DFT results

We ran PET-MAD-S 1.6+D3(BJ) (machine-learned potential) on Ca2AgSb (Fm-3m, #225) and found that its polycrystalline longitudinal sound velocity is 3.887 km s⁻¹, its isotropic aggregate VS is 2.211 km s⁻¹ and its elastic-constant Debye temperature TD is 246.8 K. We ran DFT-HSE06 on W2IrRu (Cmmm, #65) (remark: doubtful: it includes the strain energy of another functional's geometry) and found that its enthalpy of formation is -0.13 eV per atom. When CuSnSbTe (R3m, #160) is calculated with DFT-PBEsol, the volume is 29.3 Å^3/atom. We ran DFT-r2SCAN on BaSr2Ca3Si2Cl4 (C2) and found that its mean interatomic distance between barium and its 6 nearest neighbouring atoms is 3.208 Å and its mean interatomic distance between calcium and its 6 nearest neighbouring atoms is 3.057 Å. We ran DFT-r2SCAN on orthorhombic Ba2In2O5 (remark: without LO-TO splitting) and found that its highest phonon wavenumber at q = 0 (without LO–TO splitting) is 643 1/cm. When La2PtZnN (P4/mmm) is calculated with DFT-HSE06, the compression modulus is 97 GPa. When orthorhombic LaInO3 is calculated with DFT-r2SCAN, the min. optical phonon freq. at Γ (imag. as negative) is 74.91 1/cm, the mean electronic dielectric constant ε∞ is 4.478 and the orientationally averaged refractive index in the long-wavelength limit is 2.116. We ran DFT (LDA) on Hf2VS2Se4 (P3m1, #156) and found that its magnetization M is 0.12 Bohr magnetons per atom. When stannite Cu2HgSnSe4 (I-42m, #121) is calculated with DFT-HSE06, the enthalpy of formation is -0.39 eV per atom. We ran HSE12 on GeP (P-3m1) (on the lattice of SiP) (remark: doubtful: so small a gap may close between the k-points) and found that its calculated E_gap is 0.07 eV. In the lab, unstrained GeP (C2/m) shows a band gap of 0.9 eV. We ran SCAN+rVV10 on Mg3NiO4 (Pm-3m) (-1.5% uniaxial strain along [110]) and found that its magnetization M is 0.00 Bohr magnetons per atom. We ran DFT-r2SCAN on BaLi3 (Pmmm, #47) and found that its DOS within ~0.2 eV of EF is 0.656 states/eV per atom, its ⟨vF⟩ is 4.248 10⁵ m/s, its G_Hill is 7.12 GPa, its VRH Young's modulus is 17.33 GPa, its directionally averaged bare plasma frequency is 3.640 eV and its direction-averaged ρλ is 19.27 10⁻¹⁶ Ω m². When WMoSn (I4/mmm, #139) ((001) plane strained biaxially by -0.5%) is calculated with DFT-r2SCAN, the lattice strain perpendicular to the (001) planes is 0.387 %. We ran BEEF-vdW on InSbCl6 (P312, #149) and found that its calculated E_gap is 2.72 eV. When K4AgCl5 (R-3m) is calculated with optPBE-vdW, the min. optical phonon freq. at Γ (imag. as negative) is 41.23 1/cm. We ran DFT-PBEsol on BaAgCuZn (R3m) and found that its enthalpy of formation is -0.13 eV per atom.